Simulation summary

Calculations on CsNbOBr₄ (space group No. 5) with HSE06 yield a calculated direct gap E_g^dir of 2.88 eV.
Calculations on CuMn₂InTe₄ (space group No. 121) with HSE06 yield a calculated direct gap E_g^dir of 1.87 eV.
Calculations on Mg₂CrRuO₆ (space group No. 146) with r2SCAN+U yield a calculated direct gap E_g^dir of 1.28 eV.
Calculations on Cd₂P₃I (space group No. 15) with HSE06 yield a calculated direct gap E_g^dir of 2.31 eV. As measured, Cd2P3I (Cc) has a band gap of 1.83 eV.
With HSE06, we obtain for AuAlS₂ (space group No. 156) a calculated direct gap E_g^dir of 2.42 eV and a density ρ of 6.59 g/cm3.
Calculations on Sr₂Sn (space group No. 62) with HSE06 yield a calculated direct gap E_g^dir of 0.59 eV.
Calculations on rhombohedral CsGeBr₃ (space group No. 160) with r2SCAN+rVV10 yield a calculated direct gap E_g^dir of 1.20 eV.
Calculations on SbAsTe₃ (space group No. 161) with HSE06 yield a calculated direct gap E_g^dir of 1.35 eV.
Calculations on PdPt2Cl6 (space group C2/m) with HSE06 yield a calculated direct gap E_g^dir of 2.00 eV.
Calculations on RbTbSe₂ (space group No. 166) with PBE (remark: 4f levels left out) yield a calculated direct gap E_g^dir of 2.64 eV.
Calculations on Sr2SiSe4 (space group Ama2) with HSEsol yield a calculated direct gap E_g^dir of 3.41 eV, a density ρ of 4.42 g/cm3 and a decomposition energy (negative if stable) of -27 meV atom⁻¹.
With HSE06, we obtain for MgZrS₂ (space group No. 194) a calculated direct gap E_g^dir of 0.82 eV.
Calculations on KPaF6 (space group Cmme) with HSE06 yield a calculated direct gap E_g^dir of 6.46 eV.
Calculations on TlBa₄Cu₃O₈ (space group No. 139) with r2SCAN yield a calculated direct gap E_g^dir of 0.79 eV.
Calculations on KCuAlF₆ (space group No. 113) with r2SCAN+rVV10 yield a calculated direct gap E_g^dir of 1.51 eV.
With HSE06, we obtain for CdTiO3 (space group P21/c) a calculated direct gap E_g^dir of 4.48 eV. Measurements on CdTiO3 (Pnma) find a band gap of 2.8 eV (powder, diffuse reflectance).
Calculations on MgHfS₃ (space group No. 148) with HSE06 yield a calculated direct gap E_g^dir of 3.10 eV.
Calculations on NaMg₂PBr₂ (space group No. 166) with r2SCAN+rVV10 yield a calculated direct gap E_g^dir of 3.09 eV.
With r2SCAN0, we obtain for LaLuCl₆ (space group No. 149) a calculated direct gap E_g^dir of 7.53 eV, a density ρ of 3.12 g/cm3 and a decomposition energy (negative if stable) of 71 meV atom⁻¹.
With HSE06, we obtain for K₃As₇ (space group No. 160) a calculated direct gap E_g^dir of 1.69 eV.
Calculations on LaCrSe3 (space group Pnma) with HSE06 yield a calculated direct gap E_g^dir of 0.42 eV.
With r2SCANh, we obtain for Ra2AcBiO6 (space group Fm-3m) a calculated direct gap E_g^dir of 3.85 eV, a density ρ of 8.95 g/cm3 and a decomposition energy (negative if stable) of 15 meV atom⁻¹.
With r2SCAN+rVV10, we obtain for LiH2PO2 (space group C2/m) a calculated direct gap E_g^dir of 5.70 eV.
Calculations on AlWO₄ (space group No. 12) with HSE06 yield a calculated direct gap E_g^dir of 2.39 eV.